Within PBE, cubic zinc monosulfide (under +2.25% shear between [001] and [110]) is found to have a theoretical smallest direct gap of 2.175 eV. Experiment gives unstrained ZnS (zincblende, F-43m) a band gap of 3.85 eV (19 K, measured value quoted from literature).
Within PBEsol, monoclinic hafnium(IV) oxide [P21/c] is found to have an elastic Debye temperature of 471.1 K. In the lab, HfO2 (P21/c) shows a Debye temperature of 484 K (polycrystal, from elastic constants, from sonic-resonance elastic moduli).